GGA-PBEsol run on Al6SbAs5 in Cm, no. 8 (remark: doubtful: the gap is so narrow that the bands may be crossed or inverted) finished: theoretical lowest direct band-gap energy E_dir = 0.149 eV
r2SCAN+D4 run on CaZn2Cu4 in I4/mmm, no. 139 finished: N(E) within ~0.2 eV of E_F = 0.335 states/eV per atom
GGA-PBEsol run on YInSSe in R3m, no. 160 finished: m_h* (harmonic average over directions) = 0.266 m_e, isotropic shear modulus μ (Hill approximation) = 19.42 GPa, modulus of elasticity (Hill average) = 49.79 GPa, elastic constant C11 = 68.77 GPa, elastic constant C12 = 22.17 GPa
Stillinger-Weber (force field) run on Zn3STe2 in P3m1, no. 156 finished: lowest zone-center optical phonon frequency (negative if imaginary) = 55.42 1/cm
HSE run on TaNi2Cu in Pmmm, no. 47 finished: aggregate shear-wave velocity V_S = 2.094 km s⁻¹, Debye temperature from elastic wave velocities = 302.3 K
HISS run on D019 MoCo3 finished: N(E) within ~0.4 eV of E_F = 0.415 states/eV per atom, spin polarisation near the Fermi level = 0.83 %, maximum atom-resolved spin moment = 2.281 μ_B
LDA run on Zr4CP3 in Pm-3m, no. 221 (remark: doubtful: it includes the strain energy of another functional's geometry) finished: mixing energy relative to ZrC and ZrP in the Fm-3m structure = 173.8 meV per atom
SOGGA run on Ga2AlBN4 in P-42m, no. 111 finished: m_h* (harmonic average over directions) = 0.615 m_e, isotropic shear modulus μ (Hill approximation) = 139.4 GPa, modulus of elasticity (Hill average) = 347.7 GPa, elastic constant C11 = 358.4 GPa, elastic constant C12 = 164.3 GPa
SevenNet-0 (machine-learned potential) run on PtGeSi in P4/nmm finished: isotropic shear modulus μ (Hill approximation) = 21.03 GPa, modulus of elasticity (Hill average) = 59.58 GPa, elastic constant C11 = 160.7 GPa, elastic constant C12 = 103.8 GPa, elastic constant C13 = 104.6 GPa, elastic constant C33 = 130.5 GPa
DD-r2SCANH run on Rb2SeCl4IBr in I4mm, no. 107 finished: theoretical lowest direct band-gap energy E_dir = 3.586 eV
r2SCAN+D4 run on NaHF2 in R-3m, no. 166 finished: static dielectric constant ε_0 = 5.1
r2SCAN+D3(BJ) run on ZrS2 in P63mc, no. 186, +2% [11-20] uniaxial strain (remark: without LO-TO splitting) finished: highest-frequency Γ mode without LO–TO splitting = 347 1/cm [measured: unstrained ZrS2 (1T trigonal (phase I), P-3m1): highest zone-centre phonon = 332.7 cm⁻¹ (powder, Raman scattering)]
r²SCAN run on CaAg2Te2 in P-3m1, no. 164 (remark: without LO-TO splitting) finished: highest-frequency Γ mode without LO–TO splitting = 176 1/cm
rMS-RPBEl run on HfSi5C6 in R3, no. 146, +1.5% (0001) biaxial strain finished: atomic volume = 11.5 Å3/atom
GGA-PBEsol run on NbO in P-6m2, no. 187 finished: E_form = -1.57 eV/atom [measured: NbO (Pm-3m): formation enthalpy = -419.7 kJ/mol, or -2.175 eV/atom (298 K, Kubaschewski thermochemical tables)]
r²SCAN run on In5Al2As7 in R3m, no. 160 finished: E_form = -0.44 eV/atom
PET-OMat-S (machine-learned potential) run on Pb2HgSTe2 in P-3m1, no. 164 finished: atomic volume = 30.4 Å3/atom
SOGGA run on Be4ZrTi in Immm, -1% biaxial strain in the (001) plane finished: N(E) within ~0.2 eV of E_F = 0.531 states/eV per atom, strain-induced change in total energy = 2.241 meV per atom, direction-averaged in-plane stress σ_ip (positive for tension) = -2.958 GPa
MACE-MPA-0+D3(BJ) (machine-learned potential) run on ScInO2ClBr in Pmm2 finished: Γ-point frequency of the computational cell's topmost phonon branch = 583.9 1/cm, mixing energy relative to Sc2O2ClBr and In2O2ClBr in the Pmm2 structure = 34.07 meV per atom
HSE run on CoCuAl2 in P4/mmm, no. 123, same cell size and shape as TiCuAl2 finished: theoretical E_g = 0.00 eV
GGA-PBEsol run on Ru4NiPd3Si4 in I-42m, no. 121 finished: lowest zone-center optical phonon frequency (negative if imaginary) = 16.64 1/cm
GGA-PBEsol run on LaScGa2 in Fm-3m, no. 225 finished: theoretical E_g = 0.00 eV
GGA-PBEsol run on ordered Mg0.5Zn0.5Se in P-4m2, no. 115, SL with (m, n) = (3, 3) finished: average κ_L at 300 K = 10.19 W/m·K, κ_L (⊥ c, 300 K) = 11.60 W/m·K, c-axis lattice thermal conductivity at 300 K = 7.360 W/m·K, average lattice thermal conductivity of the isotopically pure crystal at 300 K = 10.66 W/m·K
DSH run on Cd4Hg4S7Se in P3m1 finished: theoretical lowest direct band-gap energy E_dir = 1.206 eV